- RbNaAl2Bi2Sb6 [Pmn21]: r2SCAN+rVV10 volume 33 Å³/atom
- LaPd4Au [F-43m]: r2SCAN meta-GGA volume 18 Å³/atom
- Tl4CaO3 [R-3m]: r2SCAN meta-GGA volume 21 Å³/atom
- HgCd2ZnAs4 [P21]: HSE06 hybrid DFT volume 23 Å³/atom
- K2TiMoO6 [I4mm]: r2SCAN meta-GGA volume 13 Å³/atom
- NiBi2 [Fm-3m]: r2SCAN+rVV10 volume 24 Å³/atom
- cesium metatitanate [Cmce]: r2SCAN+U volume 23 Å³/atom
- WTeSe [P-3m1]: r2SCAN+rVV10 volume 23 Å³/atom
- Sr3Sc2Si3O12 [Ia-3d]: r2SCAN0 volume 12 Å³/atom
- Ga5AsTe4 [R3m]: HSE06+D3 volume 27 Å³/atom
- Mn5TiO12 [Cmmm]: HSE06 hybrid DFT volume 9 Å³/atom
- Zr3N2 [Immm]: r2SCAN meta-GGA volume 15 Å³/atom
- MgCd4S5 [I-4]: r2SCAN+rVV10 volume 24 Å³/atom
- Ti3Be2Ge2 [Immm]: r2SCAN meta-GGA volume 14 Å³/atom
- Li11MgSi4 [P-43m]: r2SCAN meta-GGA volume 15 Å³/atom
- r-BN [R3m]: r2SCAN meta-GGA volume 9 Å³/atom; vs lab value: BN (F-43m): volume = 5.91 Å³/atom (diffraction)
- CuGaGeSiP4 [I-4]: HSE06 hybrid DFT volume 19 Å³/atom
- KMoS [P63/m]: r2SCAN meta-GGA volume 36 Å³/atom
- Zn4Hf3O10 [Pmn21]: r2SCAN meta-GGA volume 12 Å³/atom
- Be3AlTi4N7 [P3m1]: DFT (PBEsol) volume 9 Å³/atom
- cubic Laves phase YCo2 [Fd-3m]: r2SCAN meta-GGA volume 15 Å³/atom; vs lab value: volume = 15.65 Å³/atom (diffraction)
- In3AsSe [R3m]: r2SCAN meta-GGA volume 25 Å³/atom
- calcium metaborate-I: PBE0 volume 11 Å³/atom; vs lab value: volume = 10.98 Å³/atom (diffraction)
- V3Co3O [Fd-3m]: r2SCAN meta-GGA volume 11 Å³/atom
- Na4Ba3SrTi4Ta4O24 [Cm]: r2SCAN+rVV10 volume 12 Å³/atom
- magnesium tin nitride [Pbam]: HSE06 hybrid DFT volume 14 Å³/atom
- ZnSc8Hf3Ti4N16 [R3m]: r2SCAN meta-GGA volume 11 Å³/atom
- Sr2ZrNbO6 [C2/m]: r2SCAN meta-GGA volume 14 Å³/atom
- NiSi5P4 [P21]: r2SCAN meta-GGA volume 18 Å³/atom
- YCo3O6 [P21/c]: r2SCAN meta-GGA volume 10 Å³/atom
- HgTiS2 [P63/mmc]: r2SCAN meta-GGA volume 23 Å³/atom
- TiNb2Cu [R-3m]: r2SCAN meta-GGA volume 16 Å³/atom